DFT results

Calculations on ZrFeRhGa (space group F4̄3m) with r²SCAN yield a VRH Poisson's ratio of 0.280, a speed of sound (longitudinal, polycrystalline) of 5.999 km s⁻¹, a vt (polycrystal) of 3.314 km s⁻¹ and a θD from the mean sound velocity of 450.2 K.
When unstrained MgGeO3 (C2/c) is measured, the volume is 10.88 Å³/atom (293 K, diffraction). With HSE, we obtain for magnesium metagermanate (MgGeO₃) (space group R3) (-2.4% biaxial strain in the (0001) plane) a V/N of 9 Å^3/atom.
Calculations on HgZn4S2Te3 (space group Cm) (-1.5% biaxial strain in the (001) plane) with HSE yield a unit cell dimension a of 13.69 Å, a length of lattice vector b of 4.152 Å, a c-axis length of 10.29 Å, a ρ of 5.850 g/cm³, an average nearest-neighbor distance of 2.449 Å and a minimum first-shell coordination distance d_min of Te of 2.618 Å.
Calculations on CoNi₈CuSn₂ (space group P3m1) with mBEEF (remark: doubtful: it includes the strain energy of another functional's geometry) yield a ΔEf of 0.0 eV atom⁻¹.
In the lab, H3PO4 (P212121) at ambient pressure shows a volume of 8.41 Å³/atom (295 K, diffraction). Calculations on phosphoric acid (H₃PO₄) (space group Cm) (at 1 GPa) with r2SCAN+D4 yield a V/N of 8 Å^3/atom.
With r²SCAN, we obtain for BaSr₃Au₄Pb₄ (space group C2/m) a calculated energy gap of 0.0 eV.
Calculations on Y₂Re₂CSi₂ (space group C2/m) with r²SCAN yield a ρ of 8.569 g/cm³, an average nearest-neighbor distance of 2.280 Å, a unit cell dimension a of 10.93 Å, a length of lattice vector b of 3.996 Å, a c-axis length of 6.936 Å and a conventional unit-cell parameter β of 127.7 °.
With MACE-MPA-0 (machine-learned potential), we obtain for Zr4InBi (space group Cmmm) a Hill shear modulus of 29.18 GPa, an E_VRH of 79.54 GPa, a VRH Poisson's ratio of 0.363, a speed of sound (longitudinal, polycrystalline) of 4.026 km s⁻¹, a vt (polycrystal) of 1.868 km s⁻¹ and a θD from the mean sound velocity of 220.9 K.